Calculated properties

* layered perovskite TiLaKO4, (100) surface, film thickness 5.7 Å: DFT (r2SCAN) ionisation energy 4.4 eV
* zinc-blende CdTe in F-43m: PBE0@PBE calculated E_gap 2.0 eV [measured: band gap = 1.44 eV (298 K)]
* GaYSe3 in P3m1, neutral Se monovacancy (next to 3 Ga), 35-atom supercell, referenced to the pure elements: MS2 (remark: doubtful: it includes the strain energy of another functional's geometry) formation energy 3.0 eV
* TiN in Immm, neutral O interstitial, under +1% of biaxial strain in the (110) plane, 32-atom cell: DFT-PBEsol maximum atomic displacement in the host lattice 0.296 Å
* Ag2Ba2CS in P-6m2, (11-20) surface, film thickness 4.3 Å: DFT (LDA) work function Φ 2.8 eV
* PdSeS in P21/c, (001) surface, 5.7 Å film: RPBE (remark: doubtful: it includes the strain energy of another functional's geometry) specific surface energy 0.4 J m-2
* W2HfGeO8 in Immm: vdW-DF-cx V/N 11 Å3/atom
* AlBaBO3F2 in P-62c: HSE06@PBE calculated width of the largest electronic gap close to E_F 8.291 eV, calculated energy of the lowest unoccupied state relative to the highest occupied state 8.291 eV [measured: optical gap = 7.52 eV (UV absorption edge)]
* Fe2As in P4/nmm, (001) surface, film thickness 5.8 Å: DFT (r2SCAN) (remark: doubtful: it includes the strain energy of another functional's geometry) specific surface energy 0.5 J m-2
* LaHg in P4/mmm, Ga substituting for Hg, under +3% of biaxial strain in the (001) plane, 1 in 16: DFT (LDA) (remark: doubtful: it includes the strain energy of another functional's geometry) substitutional energy 0.2 eV
* cubic Ti2CuS4: DFT-PBEsol (remark: doubtful) electronic DOS in a window of about ±0.4 eV centered on the Fermi energy 0.457 states/eV per atom
* InTlS2-II, (11-20) surface, film thickness 3.8 Å: HSE06@PBE calculated E_gap 2.5 eV [measured: bulk InTlS2 (monoclinic layered, C2/c): band gap = 2.23 eV (300 K, optical measurements)]